Computed values

According to MS-B86bl, NaNO2 in Imm2 has a formation energy from the elements of -0.77 eV atom⁻¹. Experiment gives it a formation enthalpy of -359.4 kJ/mol (298 K).

At the mBEEF level, La2Rh3Ni in R-3m shows a N(E) within ~0.2 eV of E_F of 0.544 states/eV per atom.

According to DFT-r2SCAN, ScGaAu2O6 in P2/m has a lowest zone-center optical phonon frequency (negative if imaginary) of 43.03 cm-1, an average high-frequency dielectric constant of 6.141 and a polarization-averaged long-wavelength refractive index of 2.478.

At the DFT-PBEsol level, Ag3AuTeSe in R3 (-0.8% (0001) biaxial strain) (remark: doubtful: the gap is so narrow that the bands may be crossed or inverted) shows a theoretical bandgap of 0.10 eV.

At the DFT-HSE06 level, Cd3In3P3Se2S in Cm shows a V/N of 26.7 Å^3/atom.

According to DFT-r2SCAN, Cr2MoSi in Ama2 (remark: doubtful) has an excess enthalpy over a mechanical mixture of Pm-3n Mo3Si and Pm-3n Cr3Si of 58.60 meV per atom.

According to WC, LiCo2Ge in Fm-3m has a N(E) within ~0.2 eV of E_F of 0.613 states/eV per atom and a Fermi velocity averaged over the Fermi surface of 3.650 10⁵ m/s.

At the SG4 level, CuAgHgSnSe4 in I-4 shows a theoretical bandgap of 0.00 eV.

At the r²SCAN+D4 level, CuCl3 in C2/m (under uniaxial strain of -3.6% in the [001] direction) shows a maximum local spin moment of 0.779 μ_B, a ΔE vs. the undeformed cell of 2.084 meV per atom and a uniaxial normal stress (compression negative) of -0.914 GPa.

At the DFT-PBEsol level, K2AgSb in Cmcm (under uniaxial strain of -2.25% in the [100] direction) (remark: doubtful) shows an ε(0) of 11.9.

At the DFT-HSE06 level, L10 AuCu in P4/mmm (-2.4% uniaxial strain along [001], other dimensions held) (remark: doubtful) shows a Fermi velocity averaged over the Fermi surface of 12.65 10⁵ m/s.

According to AM05, SiO2 in P6322 (+0.8% uniaxial strain along [0001]) (remark: without LO-TO splitting) has a highest Γ-point phonon frequency of 1218 cm-1. Experiment gives unstrained SiO2 (P42/mnm) a highest zone-centre phonon of 966.2 cm⁻¹ (Raman).

At the DFT-r2SCAN level, Y3AlN in Pm-3m shows a largest normal-mode wavenumber at the simulation cell's Brillouin-zone center of 426.3 cm-1, a Poisson's ratio ν_H in the Hill approximation of 0.193, an isotropic aggregate V_P of 6.347 km s⁻¹, a speed of sound (shear waves, polycrystal) of 3.913 km s⁻¹ and a θ_D^el of 460.9 K.

At the DFT-HSE06 level, Li3AgCl4 in R3m shows a theoretical minimum direct band gap of 4.183 eV.

At the G0W0+BSE level, ScGaO3 in R-3 shows a binding energy E_b of the lowest-energy direct exciton of 0.837 eV, a photon energy of the first optically allowed exciton resonance of 6.068 eV and a 589 nm refractive index with excitonic contributions included of 2.023.

According to DFT-r2SCAN, KAg2RhF6 in R-3 has a theoretical bandgap of 2.11 eV.

According to DFT-PBEsol, Zn5OSe4 in I-4m2 has a bulk modulus of 75 GPa.

At the DFT-r2SCAN level, two-layer pseudowollastonite (CaSiO3) in C2/c (+2.4% uniaxial strain along [001]) shows a cell length a of 11.75 Å, a lattice parameter b of 6.775 Å, a unit-cell parameter c of 10.77 Å, a density of 2.904 g/cm³, an average nearest-neighbor distance ⟨d_NN⟩ of 1.746 Å and a shortest Ca nearest-neighbour distance of 2.269 Å. In the lab, unstrained CaSiO3 (pseudowollastonite, C2/c) shows a density of 2.9 g/cm³.

At the BEEF-vdW level, Zr4Au3In in P4/mmm shows a N(E) within ~0.2 eV of E_F of 1.059 states/eV per atom.

At the DFT-HSE06 level, LuNbN2 in P6_3/mmc shows a formation energy from the elements of -1.62 eV atom⁻¹.

According to HSE06+D3(BJ), PtH2Br2 in Cmmm (remark: doubtful) has a theoretical bandgap of 0.42 eV.

At the DFT-r2SCAN level, GaAl6P4As3 in R3m (-1% (11-20) biaxial strain) (remark: without LO-TO splitting) shows a highest Γ-point phonon frequency of 479 cm-1.

At the DFT-r2SCAN level, GaAl4N5 in Immm (at 3 GPa) shows a lowest zone-center optical phonon frequency (negative if imaginary) of 166.3 cm-1, an average lattice thermal conductivity at 300 K of 34.05 W/m-K and a directionally averaged lattice thermal conductivity at 300 K without isotope scattering of 34.28 W/m-K.

According to DFT-HSE06, AgRhPt2Al4 in P4mm has a N(E) within ~0.2 eV of E_F of 0.271 states/eV per atom.

At the DFT-HSE06 level, ThSi2-type yttrium disilicide in I4_1/amd (-1.5% (110) biaxial strain) shows a lowest zone-center optical phonon frequency (negative if imaginary) of 106.6 cm-1.

At the vdW-DF3-opt2 level, BaCu3In in I4mm shows a N(E) within ~0.2 eV of E_F of 0.426 states/eV per atom.

According to r²SCAN+rVV10, Sc3PtNi2 in P4/mmm has a N(E) within ~0.2 eV of E_F of 0.575 states/eV per atom.

According to DFT-r2SCAN, ZnO (zinc(II) oxide) in P3m1 (+2.4% equibiaxial strain in (0001), other strain components zero) has a ΔE vs. the undeformed cell of 13.89 meV per atom and an average in-plane stress (tensile positive) of 7.495 GPa.

According to DFT-HSE06, SiGe in P4_322 (under uniaxial strain of +2.4% in the [001] direction) has a theoretical minimum direct band gap of 1.001 eV.

According to DFT-PBEsol, Ga4Al3As7 in R3m (remark: without LO-TO splitting) has a highest Γ-point phonon frequency of 377 cm-1.

At the PET-OMat-S (machine-learned potential) level, In4AlGaN6 in Pm (+2% [100] uniaxial strain, lateral dimensions fixed) shows a ΔE vs. the undeformed cell of 4.318 meV per atom and a uniaxial normal stress (compression negative) of 4.779 GPa.

At the MS-B86bl level, ScPtNi2 in P4/mmm (at 10 gigapascals) shows a magnetic moment of 0.17 μB/atom.